Computed values

| Crystal | Space group | Case | Theory | Remark | Result | expt. |
|---|---|---|---|---|---|---|
| Li₃Co₃RuO₈ | R-3m | - | PBE+U | - | net magnetization 0.1 μ_B/atom | - |
| rutile VO2 | P42/mnm | - | DFT-LDA | - | net magnetization 0.3 μ_B/atom | - |
| MgZnBi₄O₁₂ | Pm | - | HSE03 | - | theoretical minimum direct band gap 0.785 eV | - |
| NaPt₃Al | P6/mmm | +1% [0001] uniaxial strain | PET-OMAD-S (machine-learned potential) | - | E_strain 1.116 meV/atom; uniaxial stress (tension positive) 2.162 GPa | - |
| 4H-SiC | P63mc | started as P63mc (form 1) | DFT (PBE) | - | theoretical minimum direct band gap 3.347 eV | SiC (3C, F-43m): smallest direct gap 6.0 eV (298 K) |
| In₂ClI | Amm2 | +1.5% [010] uniaxial strain | DFT-LDA | - | theoretical VBM–CBM gap 0.5 eV | - |
| Ga₃AsSb₂ | Imm2 | - | RPBE | without LO-TO splitting | top zone-centre optical mode 235 cm-1 | - |
| CuZnTlSb₂ | Pmmm | - | DFT (PBE) | doubtful | electronic DOS g(EF) 0.493 states/eV per atom | - |
| Cd4HgS5 | Imm2 | - | Stillinger-Weber (force field) | - | K0 62 GPa | - |
| SrSnBi₂ | I4/mmm | - | DFT (PBE) | - | near-Fermi-level density of states (DOS, window half-width ≈ 0.2 eV) 0.606 states/eV per atom | - |
| InGaAl2P4 | P1 | - | PET-OMat-S (machine-learned potential) | - | heat of formation -0.5 eV per atom | - |
| YGa₃InN₅ | Imm2 | - | WC | - | theoretical minimum direct band gap 0.783 eV | - |
| CoCu₃Al₅ | P2/m | at a pressure of 4 GPa | SevenNet-0 (machine-learned potential) | - | cell volume per atom 15 Å^3/atom | - |
| InGaO3 | R3c | - | DFT (PBEsol) | - | cell volume per atom 11 Å^3/atom | InGaO3 (P63/mmc): volume 11.42 Å³/atom (diffraction) |
| Sn₄S₃Se | Cmmm | - | PET-OMat-S (machine-learned potential) | - | heat of formation -0.4 eV per atom | - |
| Gd₃TiC | Pm-3m | - | SevenNet-0 (machine-learned potential) | - | K0 63 GPa | - |
| Cd₅HgSe₆ | P-3m1 | - | HSE06 hybrid DFT | - | theoretical VBM–CBM gap 0.0 eV | - |
| Ba₂ZrSnO₆ | P4/mmm | - | MACE-MPA-0+D3(BJ) (machine-learned potential) | - | elastic constant C44 78.58 GPa; νH 0.256; longitudinal acoustic velocity (polycrystalline average) 6.328 km s⁻¹; S-wave velocity of the polycrystalline material 3.626 km s⁻¹; ΘD (elastic) 488.6 K | - |
| BaPbSn₂S₄ | C2/m | (010) plane strained biaxially by +1% | DFT (PBEsol) | - | theoretical minimum direct band gap 0.936 eV | - |
| BiRuAl₂O₆ | R3 | at a pressure of 5 GPa | DFT (PBEsol) | - | near-Fermi-level density of states (DOS, window half-width ≈ 0.2 eV) 0.422 states/eV per atom; spin polarization ratio near the Fermi energy -90.61 %; maximum local spin moment 0.739 Bohr magnetons | - |
| FePtNi6 | P4/mmm | -4.5% biaxial strain in the (001) plane | WC | - | near-Fermi-level density of states (DOS, window half-width ≈ 0.2 eV) 1.257 states/eV per atom; spin polarization ratio near the Fermi energy -61.28 %; maximum local spin moment 2.744 Bohr magnetons | - |
| LaCeBr₆ | P-6 | -1% [11-20] uniaxial strain | DFT (PBE) | - | net magnetization 0.1 μ_B/atom | - |
| LiPtGa₂ | Fm-3m | - | DFT (PBE) | - | near-Fermi-level density of states (DOS, window half-width ≈ 0.2 eV) 0.225 states/eV per atom; average band velocity magnitude at EF 10.77 10⁵ m/s | - |
| CoAu2Cu | C2/m | +2% biaxial strain in the (100) plane | SevenNet-0 (machine-learned potential) | - | E_strain 6.551 meV/atom; average in-plane normal stress (+ tensile, − compressive) 3.116 GPa | - |
| C36 Laves phase NbCo₂ | - | - | LAK | - | near-Fermi-level density of states (DOS, window half-width ≈ 0.4 eV) 1.354 states/eV per atom | - |
| V₃NO₇ | R3m | - | r2SCAN meta-GGA | - | net magnetization 0.5 μ_B/atom | - |
| PbHgZnS₃ | P3m1 | - | DFT (PBEsol) | - | mass density 6.163 g/cc; mean NN distance 2.483 Å; lattice constant a 4.013 Å; unit cell dimension c 11.00 Å; avg. NN distance at the Pb site (4 neighbors) 2.812 Å | - |
| AgIn | C2/m | - | revPBE | - | cell volume per atom 22 Å^3/atom | - |
| AgCu₂Br₃ | I-4m2 | - | DFT (PBEsol) | - | electron effective mass 0.10 mₑ | - |
| ZrHg3 | Pm-3m | - | WC | - | near-Fermi-level density of states (DOS, window half-width ≈ 0.2 eV) 0.850 states/eV per atom; average band velocity magnitude at EF 3.791 10⁵ m/s | - |
| NaSnSb | P4/nmm | - | DFT (PBE) | - | K0 24 GPa | - |
| Al₄PAs₃ | Cm | in the Ga₄PAs₃ lattice | rSCAN | doubtful | electron effective mass 0.32 mₑ | - |